## Ba3MgAs2F2 (P-1)
r2SCAN results
bulk modulus: 38 GPa

## HgHfN2 (R-3m, #166)
DD-r2SCANH with spin-orbit coupling results
energy by which the lowest direct gap exceeds the band gap with the DD-r2SCANH functional: 0.99 eV

## Zn2SnSiP4 (I-4, #82)
r2SCANh results
formation energy per atom: -0.34 eV/atom

## Ba8Bi4Rh3IrO20 (P1)
r2SCAN with spin-orbit coupling results
bandgap computed using r2SCAN with SOC: 0.18 eV

## Be4TeS3 (Pmn21)
HSE06 results
calculated Eg^dir: 3.97 eV
ρ: 3.35 g/cm3
energy above the convex hull of competing phases: 67 meV per atom

## In4GaAs5 (I-4m2)
r2SCAN+rVV10 results
magnetic moment: 0.00 μB per atom

## Ba2LaCu2TaO9 (102) surface (P4/mmm, #123)
r2SCAN results
work function Φ: 5.29 eV

## InGaN2 (P3m1, #156)
HSE06 results
calculated Eg^dir: 1.14 eV
calculated band gap with SOC: 1.13 eV
experimental value: In0.5Ga0.5N (alloy, wurtzite, P63mc): band gap 1.75 eV (film, 295 K, optical absorption)

## GeSb2Te (R3m, #160)
r2SCAN+rVV10 results
modulus of elasticity in shear: 21 GPa
modulus of elasticity in tension: 50 GPa

## Ba2Au2Ge (011) surface (Immm, #71)
r2SCAN results
E_surf: 0.52 J/m^2

## Mo6AsTe6Br (R-3, #148)
r2SCAN+rVV10 results
ρ: 7.11 g/cm3
energy above the convex hull of competing phases: 89 meV per atom
cohesive energy (E_coh): 4.23 eV/atom
DOS at EF: 0.72 per eV per atom

## NiPdF6 (R-3)
r2SCAN+U results
bulk modulus: 50 GPa

## Hf6BiN2 (P-31m, #162)
r2SCAN results
remark: the magnetic order is undecided
maximum magnetic moment on an individual atom: 0.02 μ_B
net magnetization: 0.02 T
magnitude of the spin polarisation of the Fermi-level density of states: 0.00 %

## Ge2SeS (P2_1/m, #11)
HSE06 results
calculated Eg^dir: 1.57 eV
calculated band gap with SOC: 1.53 eV
experimental value: Ge2SeS (alloy, Pnma): smallest direct gap 1.38 eV (polarised absorption and photoreflectance), band gap 1.38 eV (polarised absorption and photoreflectance)

## Hf2W3Ru (21-31) surface (R-3m, #166)
r2SCAN results
E_surf: 3.11 J/m^2

## KAg3Au2 (P6/mmm, #191)
r2SCAN results
formation energy per atom: -0.14 eV/atom

## BiAsO4 (P21/m)
PBEsol results
modulus of elasticity in shear: 27 GPa
modulus of elasticity in tension: 68 GPa

## Ba3Y2F12 (P4/mbm, #127)
r2SCAN results
volume per atom: 15.7 A^3/atom

## HfRuTe (F-43m)
r2SCAN results
volume per atom: 20.5 A^3/atom

## BaSnF6 (R-3, #148), ion: F, by: vacancy, directions: 3
r2SCAN (on a learned potential's structures, which DFT didn't relax again where its forces were small, with any size correction from that potential's own relaxations) results
fluorine vacancy migration energy for three-dimensional diffusion: 0.35 eV

## FeCo2BeSi2 (Cmmm, #65)
r2SCAN results
remark: the magnetic order is undecided
maximum magnetic moment on an individual atom: 0.34 μ_B
net magnetization: 0.07 T
magnitude of the spin polarisation of the Fermi-level density of states: 46 %

## CoPO2Cl3 (P2_1/c, #14)
r2SCAN+U+rVV10 results
volume per atom: 20.0 A^3/atom

## Li31MnO8Cl16 (P4mm, #99)
HSE06 results
calculated band gap: 1.53 eV

## Ni26Pt5AuGe29Si2B (Pm), (011) surface
r2SCAN results
r2SCAN E_ads(H2O, molecular): -0.56 eV

## monoclinic Ba2TiO4
r2SCAN+U results
magnetic moment: 0.00 μB per atom

## Al2BN3 (Cmc2_1, #36)
a fit to the RPA's screening (on r2SCAN's bands) results
range-separation parameter μ: 1.46 Å⁻¹

## Zr2GeSiTe2 (P-4m2)
PBEsol results
formation energy per atom: -0.87 eV/atom

## RbPtCu5AlAs2 (P3m1, #156)
r2SCAN results
calculated band gap: 0.00 eV

## TaIrSn (100) surface (F-43m, #216)
r2SCAN results
E_surf: 2.55 J/m^2

## ScCo2 (P63/mmc)
r2SCAN results
modulus of elasticity in shear: 20 GPa
modulus of elasticity in tension: 58 GPa

## AuBiSb (P2_13, #198)
r2SCAN results
formation energy per atom: -0.04 eV/atom

## Ba5V3O12F (P63/m), (0001) surface
r2SCAN results
E_surf: 0.49 J/m^2